{"compound": "rock-salt AlAs", "space_group": "Fm-3m", "experiment": "AlAs (F-43m): volume 22.67 Å³/atom (diffraction)", "method": "GFN1-xTB (tight binding)", "average volume per atom [Å³/atom]": 16.6}
{"compound": "ordered Ba0.5Sr0.5Zr0.5Hf0.5O3", "space_group": "F-43m, cubic", "method": "LAK", "average volume per atom [Å³/atom]": 14.7}
{"compound": "GaAl2BN4", "space_group": "Pm, monoclinic", "method": "GGA-PBEsol", "average volume per atom [Å³/atom]": 9.5}
{"compound": "TaMo3As4", "space_group": "P-6m2, hexagonal", "system": "+1% uniaxial strain along [0001]", "method": "PET-MAD-S 1.6 (machine-learned potential)", "average volume per atom [Å³/atom]": 16.6}
{"compound": "Cs2SeBr6", "space_group": "Fm-3m, cubic", "method": "DFT-LDA", "average volume per atom [Å³/atom]": 31.4}
{"compound": "WNbAlC", "space_group": "P-3m1, trigonal", "method": "PET-OMat-S (machine-learned potential)", "average volume per atom [Å³/atom]": 14.2}
{"compound": "TaMoW2", "space_group": "Pmmm, orthorhombic", "method": "GGA-PBEsol", "average volume per atom [Å³/atom]": 16.0}
{"compound": "CaMgNH", "space_group": "I41md, tetragonal", "method": "DFT-LDA", "average volume per atom [Å³/atom]": 12.9}
{"compound": "InBN2", "space_group": "P-6m2", "method": "vdW-DF2", "average volume per atom [Å³/atom]": 17.4}
{"compound": "cubic CsGeI3", "experiment": "CsGeI3 (R3m): volume 42.79 Å³/atom (293 K, diffraction)", "method": "MACE-MPA-0 (machine-learned potential)", "average volume per atom [Å³/atom]": 43.7}
{"compound": "Pb2HfGeN4", "space_group": "Cm, monoclinic", "method": "GGA-PBE", "average volume per atom [Å³/atom]": 16.8}
{"compound": "elpasolite Cs2KBiCl6", "method": "PET-OMat-S (machine-learned potential)", "average volume per atom [Å³/atom]": 37.9}
{"compound": "GaAl", "space_group": "R-3m", "system": "+3% biaxial strain in the (10-10) plane", "method": "GGA-PBE", "average volume per atom [Å³/atom]": 17.7}
{"compound": "PbZrO2Se", "space_group": "P4/mmm, tetragonal", "system": "at 20 GPa", "method": "GGA-PBE", "remark": "doubtful: the cells may differ in a second way, such as a distortion that only some of them made, so their differences needn't come from the stated change", "average volume per atom [Å³/atom]": 16.4}
{"compound": "tulameenite (FePt2Cu)", "method": "PET-OMat-S (machine-learned potential)", "average volume per atom [Å³/atom]": 14.0}
{"compound": "Ge3C", "space_group": "R3m", "method": "GGA-PBE", "average volume per atom [Å³/atom]": 17.8}
{"compound": "GeSi5", "space_group": "P2/m, monoclinic", "system": "at 2 GPa", "method": "GGA-PBEsol", "average volume per atom [Å³/atom]": 20.0}
{"compound": "2H-Si", "experiment": "Si (Fd-3m): volume 20.02 Å³/atom (298 K, diffraction)", "method": "DFT-LDA", "average volume per atom [Å³/atom]": 19.7}
{"compound": "Be3MgO4", "space_group": "I-42m, tetragonal", "system": "-0.5% biaxial strain in the (100) plane", "method": "PBE+D3(BJ)", "average volume per atom [Å³/atom]": 7.9}
{"compound": "B2 AlRu", "space_group": "Pm-3m, cubic", "experiment": "volume 13.39 Å³/atom (diffraction)", "method": "SevenNet-l3i5 (machine-learned potential)", "average volume per atom [Å³/atom]": 13.6}
{"compound": "alpha-ZrSi", "system": "-2.4% biaxial strain in the (001) plane", "experiment": "unstrained ZrSi (Pnma): volume 17.41 Å³/atom (diffraction)", "method": "GGA-PBEsol", "average volume per atom [Å³/atom]": 16.7}
{"compound": "CdSnO2", "space_group": "Pmm2, orthorhombic", "method": "SevenNet-l3i5+D3(BJ) (machine-learned potential)", "average volume per atom [Å³/atom]": 15.8}
{"compound": "Fe2OSe", "space_group": "P4/mmm", "method": "rVV10", "remark": "not the ground state", "average volume per atom [Å³/atom]": 14.0}
{"compound": "Ca2AlTaO6", "space_group": "I4/m", "system": "-1% uniaxial strain along [100]", "method": "DFT-LDA", "average volume per atom [Å³/atom]": 10.7}
{"compound": "RhCo3", "space_group": "P-6m2, hexagonal", "system": "at 5 GPa", "method": "CHGNet 0.3.0 (machine-learned potential)", "average volume per atom [Å³/atom]": 11.6}
{"compound": "WMoSe4", "space_group": "Pmma", "system": "-0.5% biaxial strain in the (001) plane", "method": "PBE+D3(BJ)", "average volume per atom [Å³/atom]": 19.6}
{"compound": "Bi2RuFeO6", "space_group": "R3, rhombohedral", "system": "+0.8% uniaxial strain along [0001]", "method": "GGA-PBE", "average volume per atom [Å³/atom]": 12.9}
{"compound": "TiTa2V5C4", "space_group": "P3m1, trigonal", "system": "-3% biaxial strain in the (0001) plane", "method": "MACE-MPA-0 (machine-learned potential)", "average volume per atom [Å³/atom]": 11.5}
{"compound": "Ge5Si", "space_group": "I-4m2", "method": "GGA-PBE", "average volume per atom [Å³/atom]": 23.3}
{"compound": "LaCrTeO6", "space_group": "P-31c, trigonal", "method": "MACE-MPA-0 (machine-learned potential)", "average volume per atom [Å³/atom]": 13.7}
{"compound": "NiO", "space_group": "R-3m, rhombohedral", "system": "-1.5% uniaxial strain along [11-20]", "experiment": "unstrained NiO (Fm-3m): volume 9.08 Å³/atom (diffraction)", "method": "GGA-PBEsol", "average volume per atom [Å³/atom]": 8.7}
{"compound": "L10 FePt", "system": "+1.5% biaxial strain in the (001) plane", "experiment": "unstrained FePt (P4/mmm): volume 13.80 Å³/atom (diffraction)", "method": "MEAM (force field)", "average volume per atom [Å³/atom]": 13.4}